1. BaCa2Mg6Sb6 (No. 162): PET-OMat-S (machine-learned potential) volume 30 Å³/atom
2. ScZn3 (No. 225): r2SCAN+SOC volume 16 Å³/atom
3. YAlO3 (No. 62), -1.6% biaxial strain in the (001) plane: GGA-PBEsol volume 10 Å³/atom; vs observed: unstrained YAlO3 (P63/mmc): volume = 12.34 Å³/atom (diffraction)
4. Ca4Cd4SiGe3 (I4mm): r²SCAN volume 24 Å³/atom
5. Ba2Sb2O5 (No. 14): LDA volume 17 Å³/atom
6. YPd5Ge (No. 123): r²SCAN volume 17 Å³/atom
7. Sr3GeO (No. 74): r²SCAN volume 26 Å³/atom; vs observed: Sr3GeO (Pnma): volume = 25.73 Å³/atom (diffraction)
8. Ca2HgF6 (No. 71), -2.4% biaxial strain in the (001) plane: LDA volume 13 Å³/atom
9. V3TiC2Ge2 (P3m1): r²SCAN volume 12 Å³/atom
10. Y4CuZn (No. 123): LDA volume 24 Å³/atom
11. tetragonal CHN (I4mm): HSE06+D3 (remark: doubtful: two programs disagree under rVV10) volume 14 Å³/atom
12. Au4BC (P4/mmm): r²SCAN volume 15 Å³/atom
13. K2HfF4BrCl (No. 8): SevenNet-0 (machine-learned potential) volume 23 Å³/atom
14. CaCu2GeSi (I4mm): LDA volume 16 Å³/atom
15. SrBiAgSe3 (Cmcm): HSE06 volume 26 Å³/atom
16. KSr2SbO (No. 123): MACE-MPA-0 (machine-learned potential) volume 27 Å³/atom